Calculated properties

* tetragonal Fe$_2$PtPd (P4/mmm): MACE-MPA-0 (machine-learned potential) Voigt–Reuss–Hill shear modulus 78.46 GPa, Hill-averaged Young's modulus 205.5 GPa, elastic constant C$_{11}$ 335.9 GPa, elastic constant C$_{12}$ 87.84 GPa, elastic constant C$_{13}$ 143.3 GPa, elastic constant C$_{33}$ 215.8 GPa
* Ga4TeSeS2 (P3m1): PET-OMAD-S+D3(BJ) (machine-learned potential) Voigt–Reuss–Hill shear modulus 16.55 GPa, Hill-averaged Young's modulus 43.10 GPa, elastic constant C$_{11}$ 88.94 GPa, elastic constant C$_{12}$ 33.10 GPa, elastic constant C$_{13}$ 14.71 GPa, elastic constant C$_{33}$ 47.03 GPa
* InS (Fm-3m): MACE-MPA-0 (machine-learned potential) Voigt–Reuss–Hill shear modulus 17.56 GPa, Hill-averaged Young's modulus 47.41 GPa, elastic constant C$_{11}$ 90.92 GPa, elastic constant C$_{12}$ 33.65 GPa, elastic constant C$_{44}$ 12.52 GPa
* monoclinic GeHf$_5$N$_8$ (Pm): GGA-PBE Voigt–Reuss–Hill shear modulus 45.08 GPa, Hill-averaged Young's modulus 120.2 GPa, Poisson's ratio (Hill) 0.334, polycrystalline longitudinal elastic wave velocity v$_l$ 4.698 km/s, polycrystalline shear wave velocity 2.346 km/s
* tetragonal Fe$_2$CoNi (P4/mmm): MACE-MPA-0 (machine-learned potential) Voigt–Reuss–Hill shear modulus 50.16 GPa, Hill-averaged Young's modulus 135.4 GPa, elastic constant C$_{11}$ 256.8 GPa, elastic constant C$_{12}$ 50.72 GPa, elastic constant C$_{13}$ 136.5 GPa, elastic constant C$_{33}$ 199.2 GPa
* MgZn2S2Se (P3m1): SevenNet-l3i5 (machine-learned potential) Voigt–Reuss–Hill shear modulus 21.13 GPa, Hill-averaged Young's modulus 56.80 GPa, elastic constant C$_{11}$ 96.44 GPa, elastic constant C$_{12}$ 46.18 GPa, elastic constant C$_{13}$ 39.22 GPa, elastic constant C$_{33}$ 104.5 GPa
* monoclinic Mn$_2$Fe$_5$PtB$_4$ (Pm): PET-OMat-S (machine-learned potential) Voigt–Reuss–Hill shear modulus 102.9 GPa, Hill-averaged Young's modulus 258.4 GPa, Poisson's ratio (Hill) 0.256, polycrystalline longitudinal elastic wave velocity v$_l$ 5.883 km/s, polycrystalline shear wave velocity 3.370 km/s, elastic-constant Debye temperature T$_D$ 524.7 K
* cubic rubidium iodide (Pm$\bar{3}$m), in the unit cell of CsI: PET-OMAD-S (machine-learned potential) Voigt–Reuss–Hill shear modulus 5.44 GPa, Hill-averaged Young's modulus 13.21 GPa, elastic constant C$_{11}$ 23.47 GPa, elastic constant C$_{12}$ -0.18 GPa, elastic constant C$_{44}$ 3.04 GPa, Poisson's ratio (Hill) 0.214 [lab value: unstrained RbI (Fm-3m): shear modulus = 5 GPa, Poisson's ratio = 0.303 (isotropic average of measured elastic constants); unstrained RbI (NaCl structure, Fm-3m): Young's modulus = 13.04 GPa (polycrystal, 298 K, Voigt-Reuss-Hill average of single-crystal constants, from single-crystal elastic constants)]